Computed values

| compound | symmetry | case | theory | remark | volume [Å³/atom] | experiment |
|---|---|---|---|---|---|---|
| zinc-blende OZn | - | - | DFT-r2SCAN | - | 11.9 | OZn (P63mc): volume = 11.90 Å³/atom (293 K, diffraction) |
| magnesium vanadium fluoride (MgV₂F₆) | C2/m | - | rVV10 | not the ground state | 12.5 | - |
| beryllium zinc selenide (BeZn₃Se₄) | P4̄3m | - | r²SCAN+D3(BJ) | - | 20.9 | - |
| Sr3ZnO4 | I-42m | - | DFT-r2SCAN | - | 16.6 | - |
| SiO2 | P1 | - | rigid-ion Morse (force field) | - | 17.9 | volume = 14.74 Å³/atom (diffraction) |
| B-O₅Ta₂ | - | (001) in-plane biaxial strain of -1.5% | PET-OMAD-S (machine-learned potential) | - | 11.7 | unstrained O5Ta2 (Pmmm): volume = 12.73 Å³/atom (diffraction) |
| AsIPb₂ | R3̄m | - | r²SCAN+rVV10+SOC | - | 32.4 | - |
| H₂La₂SSe | P3̄m1 | - | HSE12 | - | 18.7 | - |
| CH₃Cl | Cmc2₁ | pressurized to 3 GPa | rVV10 | - | 9.6 | - |
| AlAs₃B₂ | Imm2 | - | DFT-PBEsol | - | 16.4 | - |
| CGe₄Si₃ | Pm | (100) in-plane biaxial strain of -3.6% | DFT-r2SCAN | - | 17.6 | - |
| calcium palladium indium nitride (Ca₂PdInN) | P4/mmm | - | DFT-HSE06 | - | 20.0 | - |